{"formula": "trigonal C1 Ga2 O1", "sg": "P3m1", "case": "-0.5% uniaxial strain along [11-20]", "xc": "PET-OMat-S (machine-learned potential)", "cell volume per atom [Å3/atom]": 13}
{"formula": "Cs2BaSnI6", "sg": "P4/m", "xc": "PBEsol", "cell volume per atom [Å3/atom]": 50}
{"formula": "rhombohedral Al2 I2 P2 Zn1", "sg": "R3m", "case": "at 4 GPa", "xc": "LDA", "cell volume per atom [Å3/atom]": 23}
{"formula": "h-BN", "sg": "P63/mmc", "case": "+1% biaxial strain in the (0001) plane", "xc": "LDA", "cell volume per atom [Å3/atom]": 9, "expt.": "unstrained BN (P63/mmc): volume = 9.04 Å³/atom (diffraction)"}
{"formula": "monoclinic HfO2", "sg": "P21/c", "xc": "r2SCAN", "cell volume per atom [Å3/atom]": 11, "expt.": "volume = 11.53 Å³/atom (diffraction)"}
{"formula": "tetragonal titanium germanide (TiGe)", "sg": "P4/nmm", "xc": "PBE", "cell volume per atom [Å3/atom]": 17}
{"formula": "rhombohedral In5 P4 Sb1", "sg": "R3m", "case": "-1% biaxial strain in the (0001) plane", "xc": "GFN1-xTB (tight binding)", "cell volume per atom [Å3/atom]": 28}
{"formula": "trigonal Nb-Ta compound NbTa2", "sg": "P-3m1", "xc": "PBE", "cell volume per atom [Å3/atom]": 18}
{"formula": "orthorhombic niobium oxide (Nb2O5)", "sg": "Cmmm", "case": "+2.4% uniaxial strain along [100]", "xc": "PBE", "cell volume per atom [Å3/atom]": 14, "expt.": "unstrained Nb2O5 (C2/c): volume = 11.91 Å³/atom (diffraction)"}
{"formula": "cubic lead titanium tin oxide (Pb2TiSnO6)", "sg": "Fm-3m", "case": "+1% uniaxial strain along [110]", "xc": "PBEsol", "cell volume per atom [Å3/atom]": 13}
{"formula": "rhombohedral lanthanum iron sulfide (LaFeS3)", "sg": "R3m", "xc": "PBE", "cell volume per atom [Å3/atom]": 20}
{"formula": "SiGe", "sg": "P63mc", "case": "-3% biaxial strain in the (11-20) plane", "xc": "GFN1-xTB (tight binding)", "cell volume per atom [Å3/atom]": 22}